Simulation summary

1. (001) cubic BaIr2 surface (space group P4332, cubic), 6.7 Å film: LDA DOS near EF (about ±0.2 eV) 0.605 states/eV per atom
2. ZrTiAg, thin (101)-oriented layer, about 10 Å thick, with Li for the outermost Ag: HSE06 DOS near EF (about ±0.2 eV) 0.474 states/eV per atom, spin polarisation of the electronic states near the Fermi level 31.66 %, maximum site-projected spin moment 1.320 Bohr magnetons
3. Ti3Pt5 (space group P4/mmm): HSE06 computed band gap Eg 0.0 eV
4. orthorhombic Sr3GeO (space group Imma, orthorhombic), Si_Ge center, 1 in 8: HSE06 computed largest spacing between adjacent energy levels near the Fermi level 0.644 eV, computed E_gap (HOMO-LUMO) 0.644 eV
5. gamma-Mg2GeO4: MACE-MPA-0 (machine-learned potential) atomic volume 10 Å³/atom [measured: volume = 10.01 Å³/atom (diffraction)]
6. (110) cubic IrRhZnAl surface (space group F-43m, cubic), 6.3 Å film: PBEsol WF 4.9 eV
7. tetragonal TaAgPdCu (space group P4/nmm, tetragonal): EAM (force field) (remark: doubtful: it relaxed to a cell whose proportions differ from the given one's by over 8%) ΔH_mix relative to TaAg2Cu (P4/mmm) and TaPd2Cu (P4/mmm) 16.61 meV/atom
8. NbV4Pt5 (space group P4/mmm), Fe substituting for Pt (site 3 of 3), 10% Fe: r2SCAN+SOC DOS near EF (about ±0.4 eV) 0.799 states/eV per atom
9. hexagonal Y3RhAl3Sn2 (space group P-62m, hexagonal): PBEsol min. optical phonon freq. at Γ (imag. as negative) 109.0 cm-1
10. Fe5Ni, (010) film, about 15 Å thick ({110} on the underlying cubic axes): HSE06 (remark: not the ground state; doubtful: the result may owe much to the strain of another method's geometry) net magnetization 2.5 μB/atom
11. (110) cubic Cs2NaCrF6 surface (space group Fm-3m, cubic), 9.2 Å film: HSEsol electron affinity 1.7 eV
12. (311) fluorite CaF2 surface, 6.5 Å film: HSE06 electron affinity 1.5 eV
13. monoclinic Ba4ZnCdAs2Sb2 (space group Cm, monoclinic): PET-OMat-S (machine-learned potential) heat of formation -0.9 eV/atom
14. SrPtIn, thin (001)-oriented layer, about 14 Å thick (on the ordered crystal's own axes), with Cu for the outermost Pt: PBEsol average distance from each atom to its closest neighbor 2.764 Å, geometric thickness (center to center of the outermost atoms) 12.66 Å, distance from a substituted site to the nearest host atom in the film 2.517 Å
15. orthorhombic LaPt2Ga (space group Pnma, orthorhombic), Pd_Pt center (5-fold site), 1 in 16: PBEsol substitution energy E_sub 0.3 eV
16. orthorhombic Cs2RbMnO4 (space group Imm2, orthorhombic): r2SCAN+rVV10 (remark: doubtful) orientationally averaged effective hole mass (harmonic average) 5.307 m_e